Calculated properties

Task: estimate the SCAN0 result for rhombohedral magnesium mercury zinc selenide (MgHg2ZnSe4) (#160) (using the MgHg2ZnS4 cell parameters).
Answer: computed smallest direct gap 2.116 eV

Task: estimate the rev-vdW-DF2 result for monoclinic HfS2Br2 (#12) ((001)-plane biaxial strain: +3%).
Answer: computed smallest direct gap 1.577 eV

Task: estimate the DD-RSH-CAM result for HgSb2SeSCl2 (Cm) (+1% biaxial strain in the (100) plane).
Answer: computed smallest direct gap 2.204 eV

Q: What does evGW@r2SCAN give for Li2Ba2BiSb (Imma) (+2% biaxial strain in the (001) plane)?
A: The computed smallest direct gap is 0.988 eV.

Q: What does PBEsol give for monoclinic indium fluoride (In2F3) (#12)?
A: The computed smallest direct gap is 1.764 eV.

Q: What does PBEsol give for rhombohedral strontium platinum nickel oxide (Sr2PtNiO6) (#148) (remark: doubtful: the gap is so narrow that the bands may be crossed or inverted)?
A: The computed smallest direct gap is 0.165 eV.

Task: estimate the HSE06 result for triclinic cadmium zinc mercury selenide (Cd4ZnHgSe6) (#1).
Answer: computed smallest direct gap 1.287 eV

Q: What does HSE06 give for orthorhombic WMo3S6Se2 (#44) (applied [001]–[100] shear of +3.6%)?
A: The computed smallest direct gap is 1.480 eV.

Task: estimate the HSE06 result for tetragonal lithium uranium oxide (Li4UO5) (#87) ((001)-plane biaxial strain: +0.75%).
Answer: computed smallest direct gap 4.206 eV, energy relative to the unstrained cell 0.476 meV/atom and mean in-plane stress, positive in tension 1.058 GPa

Task: estimate the DD-r2SCANH result for cyclohexasulfur (S) (external pressure of 1.5 GPa).
Answer: computed smallest direct gap 3.538 eV

Task: estimate the rVV10 result for triclinic C50H60N4S2 (#2) (external pressure of 4 GPa) (remark: doubtful: the cell isn't fully relaxed).
Answer: computed smallest direct gap 0.723 eV

Task: estimate the MS1 result for hexagonal Pb3Si3N8 (#174) ((0001)-plane biaxial strain: +0.8%).
Answer: computed smallest direct gap 0.303 eV

Q: What does GW (G₀W₀@HSE06) give for SbAs3Se6 (P21/m)?
A: The computed smallest direct gap is 1.192 eV.

Task: estimate the TASK result for orthorhombic silver titanium selenide (Ag2TiSe3) (#36) (using the Ag2SnSe3 cell parameters).
Answer: computed smallest direct gap 1.042 eV

Q: What does PBEsol give for scheelite-type ScVO4 (I41/a)?
A: The computed smallest direct gap is 2.349 eV.
In the lab, ScVO4 (I41/amd) shows an optical gap of 3.49 eV (77 K, lowest band of the luminescence excitation spectrum).

Task: estimate the LDA result for monoclinic scandium gallium nitride (Sc5Ga3N8) (#10).
Answer: computed smallest direct gap 0.902 eV

Q: What does HSE06@PBE give for cubic rubidium silver bismuth bromide (Rb2AgBiBr6) (#225) (-2% [111] uniaxial strain)?
A: The computed smallest direct gap is 3.202 eV.

Task: estimate the HSE06 result for tetragonal rubidium zinc arsenide (RbZn4As3) (#123) ((001)-plane biaxial strain: +1%).
Answer: computed smallest direct gap 0.449 eV
Measurements on unstrained RbZn4As3 (P4/mmm) find a band gap of 0.58 eV (polycrystal, Arrhenius fit of intrinsic resistivity above 595 K).

Task: estimate the PBEsol+D3(BJ) result for hexagonal magnesium zinc selenide (MgZnSe2) (#187) (+2% [0001] uniaxial strain) (remark: doubtful: the gap is so narrow that the bands may be crossed or inverted).
Answer: computed smallest direct gap 0.047 eV

Q: What does MGGAC give for InGa4AlP6 (Pmm2) (+2% uniaxial strain along [001])?
A: The computed smallest direct gap is 2.299 eV.

Q: What does PBEsol+D3 give for triclinic C22H4F8O2 (#2) (external pressure of 4 GPa)?
A: The computed smallest direct gap is 1.718 eV.

Q: What does HSE06 give for tetragonal Ca3BiClBr2 (#123)?
A: The computed smallest direct gap is 2.500 eV and the hole mass (harmonic mean over directions) is 0.345 m_e.

Task: estimate the evGW0@PBEsol result for InGa3Al2N6 (C222) (-3% biaxial strain in the (001) plane, other dimensions held).
Answer: computed smallest direct gap 3.417 eV

Task: estimate the PBEsol0 result for tetragonal magnesium yttrium selenide (MgY2Se4) (#82).
Answer: computed smallest direct gap 4.059 eV

Q: What does HSE06 give for tetragonal barium titanium tin sulfide (Ba2TiSnS6) (#99)?
A: The computed smallest direct gap is 0.713 eV.

Q: What does HSE06 give for monoclinic CaBiSe2Br (#12) ((001)-plane biaxial strain: -0.75%)?
A: The computed smallest direct gap is 2.621 eV.

Task: estimate the r2SCAN+D3(BJ) result for monoclinic C6N4 (#14).
Answer: computed smallest direct gap 2.262 eV

Q: What does HSE06 give for Ba3SrMg2Si4O14 (Cm)?
A: The computed smallest direct gap is 6.431 eV.

Q: What does r2SCAN+rVV10 give for tetragonal Nb9AsO25 (#85) (+1.5% [110] uniaxial strain)?
A: The computed smallest direct gap is 2.796 eV.

Task: estimate the HSE06 result for monoclinic CdPb4Te2Se3 (#8).
Answer: computed smallest direct gap 1.310 eV

Task: estimate the HSE06 result for YBiO2Se (Cmcm).
Answer: computed smallest direct gap 2.835 eV and hole mass (harmonic mean over directions) 0.563 m_e

Task: estimate the HSE06 result for PbCdSe2 (P3m1).
Answer: computed smallest direct gap 1.897 eV